Computed values

[a calculation of effective masses (r2SCAN on HSE06's structure, without spin-orbit coupling)] WHgSr₂O₆ (Fm3̄m): average hole effective mass (r2SCAN) = 0.60 m0, conduction-band density of states effective mass = 7.68 m0, effective electron mass mn* in the direction of lowest mass = 2.93 m0, m*e along the heaviest axis = 2.93 m0, vertical energy gap from the conduction band edge to the next band up = 0.04 eV, DOS effective mass md* for holes = 7.15 m0
[r2SCAN] Li2Ir (P6/mmm): volume per atom = 13.2 A^3/atom
[r2SCAN] ThZnN₂ (R3̄m): frequency shift per unit pressure of the highest Gamma-point phonon = 6.36 cm⁻¹ per GPa, mode Grüneisen parameter of the highest-frequency zone-center phonon = 1.13, pressure-induced shift rate of the highest-frequency Raman peak = 6.36 cm⁻¹ per GPa, minimum Grüneisen parameter of zone-center modes above 50 cm⁻¹ = -0.04, B (hydrostatic compression) = 132 GPa, ω_max(Γ) without LO-TO splitting = 743 cm^-1
[HSE06] TmKS₂ (R3̄m) (remark: 4f levels left out): theoretical min. direct gap = 4.19 eV
[HSE06] NaCd2SbTe (P-3m1): theoretical electronic band gap = 0.69 eV
[r2SCAN+rVV10] Au3TaTe4 (P-43m): heat of formation = -0.19 eV atom⁻¹
[r2SCAN+rVV10] CuZrSi₂ (P4/nmm): heat of formation = -0.56 eV atom⁻¹
[r2SCAN] Ni₂MgP₂ (I4/mmm): density ρ = 5.16 g/cm³, E_compound − E_competing phases = 22 meV atom⁻¹, cohesive energy per atom = 4.15 eV atom⁻¹, electronic DOS g(EF) = 0.41 per eV per atom
[HSE06] Sn₂CdMgO₆ (R3): heat of formation = -1.76 eV atom⁻¹
[HSE06] P-gold monobromide: theoretical min. direct gap = 2.59 eV
[r2SCAN] LaGeH (Cmcm): density ρ = 6.34 g/cm³, E_compound − E_competing phases = -104 meV atom⁻¹, cohesive energy per atom = 4.28 eV atom⁻¹, electronic DOS g(EF) = 0.16 per eV per atom
[PBEsol] Ti₂DyNaO₆ (R3): volume per atom = 11.1 A^3/atom
[r2SCAN+rVV10] Pb₂Cs₂ClF₅ (Imm2): lowest optical phonon frequency at Γ = 38 cm^-1, ω_max(Γ) with LO–TO splitting = 409 cm^-1, average frequency ω_avg of the polar lattice vibrations = 70 cm^-1
[r2SCAN] GaZrScN (P6₃mc): heat of formation = -1.33 eV atom⁻¹
[r2SCAN+rVV10] Bi₂YNa₃ (Pmn2₁): volume per atom = 29.2 A^3/atom
[r2SCAN] ZnCu₃Sr₄ (R3m): volume per atom = 32.0 A^3/atom
[a switching path (energies and Berry phases in r2SCAN+rVV10)] TaO₃H (Ima2): intrinsic coercive electric field Ec = 10.0 MV/cm
[r2SCAN] M'-type yttrium orthotantalate: heat of formation = -3.57 eV atom⁻¹ [expt.: formation enthalpy = -2067 kJ/mol (M' monoclinic, powder, 298 K, oxide melt solution calorimetry with literature oxide enthalpies)]
[r2SCAN] ThP₃ (P6₃/mmc): volume per atom = 21.1 A^3/atom
[r2SCAN+rVV10] InSr₃GeN₂ (P2₁/m): density ρ = 4.82 g/cm³, E_compound − E_competing phases = 36 meV atom⁻¹, cohesive energy per atom = 3.93 eV atom⁻¹, electronic DOS g(EF) = 0.29 per eV per atom
[r2SCAN] Mg4Pt3Sb4 (P-43m): E_compound − E_competing phases = 44 meV atom⁻¹, electronic DOS g(EF) = 0.34 per eV per atom
[linear response in PBEsol] Rh₆MgP₄ (P6̄m2): electron-phonon coupling parameter λel-ph = 0.45
[r2SCAN+rVV10] stannous chlorofluoride (Pnma): volume per atom = 23.0 A^3/atom [expt.: volume = 22.59 Å³/atom (diffraction)]
[r2SCAN] NiCaAsH₂ (P6̄m2): ρph(300 K) along the best-conducting direction (r2SCAN) = 17.52 μΩ-cm, ratio of the largest to the smallest principal resistivity calculated with r2SCAN = 1.16, electrical resistivity due to phonon scattering at 77 K, calculated with Ziman's formula and the r2SCAN functional = 2.61 μΩ-cm, phonon-limited TCR at 300 K = 0.42 % per K, Drude momentum relaxation time at T = 300 K calculated with r²SCAN = 13.0 fs, Drude plasma frequency calculated with r2SCAN = 4.53 eV